DFT results

When a Zn9Ir2Sr(110) slab [I41/amd] is calculated with the study of adsorption in HSE06+D4 (starting from r2SCAN's structures), the ΔE_ads(OH) at the HSE06-D4 level is -1.17 eV, the ΔE_ads of Cl (HSE06-D4) is -2.06 eV and the E_ads(Cl) − E_ads(OH) (HSE06+D4) is -0.90 eV.
When SnSc5 [Cmcm] is calculated with DFT-r2SCAN, the largest atomic magnetic moment is 0.55 Bohr magnetons, the saturation magnetic polarisation J_s is 0.21 T, the magnitude of the spin polarisation of the Fermi-level density of states is 10 % and the lowest energy among non-FM spin configurations, referenced to FM is 8 meV per magnetic atom.
We ran r2SCAN+rVV10 on Ag2ZnGeSeS3 [Cm] and found that its net spin moment is 0.00 μB per atom.
When MoNi8 [I4/mmm] is calculated with DFT-r2SCAN, the cell volume per atom is 10.9 Å3/atom.
When MgB [R-3m] is calculated with DFT-r2SCAN, the cell volume per atom is 12.6 Å3/atom.
We ran DFT-r2SCAN on a CuPt2Sc(111) slab [P4/mmm] and found that its E_ad of H using r²SCAN is -0.61 eV.
When beta-VNaO3 is calculated with DFT-r2SCAN, the cell volume per atom is 13.6 Å3/atom. Measurements on it find a volume of 13.85 Å³/atom (diffraction).
We ran DFT-r2SCAN on SnZn56Mg7O64 [Cm] and found that its cell volume per atom is 11.9 Å3/atom.